Calculated properties

r2SCAN meta-GGA run on AlMg₄Sc₃ (Immm, #71) finished: plasma energy (a) = 3.6 eV, plasma energy (b) = 3.4 eV, plasma energy (c) = 2.8 eV
r2SCAN meta-GGA run on Gd2Ge2O7 (Fd-3m), at 300 K finished: frequency below which heat is carried (50%) = 64 cm-1, frequency below which heat is carried (90%) = 233 cm-1
r2SCAN meta-GGA run on Zn₂EuAs₂ (P3̄m1, #164) finished: computed band gap = 0.0 eV; vs lab value: band gap 1.12 eV (roughly, a direct gap, at 300 K, by infrared reflectivity and transmission, on a single crystal)
DFT (PBEsol) run on Mn2GaAl (Pmmm) finished: plasma energy (carriers by spin, each) = 2.8 eV, states at Fermi level (carriers by spin, each) = 0.22 per eV per atom, electron phonon coupling lambda (carriers by spin, each) = 0.24, transport electron phonon coupling (carriers by spin, each) = 0.25